Calculated properties

DFT-PBEsol gives cubic Cu7Ge in Fm-3m, #225 (+1.5% shear strain between [110] and [001]) a λep of 0.183 and an electronic mean free path at T = 300 K of 20.44 nm.
DFT-r2SCAN predicts that orthorhombic VNbB4 in Pmmm, #47 (1 + 1 superlattice) has a λep of 0.813 and an electronic mean free path at T = 300 K of 5.334 nm.
DFT-r2SCAN gives cubic ordered Hf0.5Zr0.5Mo in Fm-3m, #225 (on the lattice of HfTaMo2) (remark: doubtful) a λep of 2.454 and an electronic mean free path at T = 300 K of 1.468 nm.
DFT-r2SCAN predicts that Ta2ZrN3 in Ima2 has a λep of 0.332 and an electronic mean free path at T = 300 K of 7.645 nm.
DFT-r2SCAN gives Ag in Fm-3m (-0.75% biaxial strain in the (110) plane) a λep of 0.138 and an electronic mean free path at T = 300 K of 50.80 nm. Experimentally, unstrained Ag (Fm-3m) has an electron–phonon coupling constant of 0.1 (point-contact (transport-like) lambda, free-electron model, point-contact spectroscopy).
DFT-PBEsol predicts that Heusler SnPd2Sc in Fm-3m, #225 has a λep of 0.752 and an electronic mean free path at T = 300 K of 3.389 nm. As measured, SnPd2Sc (Fm-3m) has an electron–phonon coupling constant of 0.52 (polycrystal, by McMillan's formula, inverted McMillan formula from Tc and the Debye temperature).
DFT-r2SCAN predicts that orthorhombic Ru5V2W in Fmm2, #42 has a λep of 0.889 and an electronic mean free path at T = 300 K of 2.411 nm.
DFT-r2SCAN predicts that monoclinic VWN in P2/m, #10 has a λep of 0.445 and an electronic mean free path at T = 300 K of 3.563 nm.
DFT-PBEsol predicts that orthorhombic RhRu in Pmmn, #59 (on the lattice of RuPt) has a λep of 0.650 and an electronic mean free path at T = 300 K of 4.356 nm.
DFT-r2SCAN gives cubic PdIrSi in F-43m, #216 a λep of 0.172 and an electronic mean free path at T = 300 K of 27.89 nm.
DFT-PBEsol predicts that cubic PtTiNb6 in Pm-3, #200 (remark: doubtful) has a λep of 1.193 and an electronic mean free path at T = 300 K of 1.386 nm.
DFT-r2SCAN gives monoclinic Ga3Ca2Si in Cm, #8 a λep of 0.646 and an electronic mean free path at T = 300 K of 4.277 nm.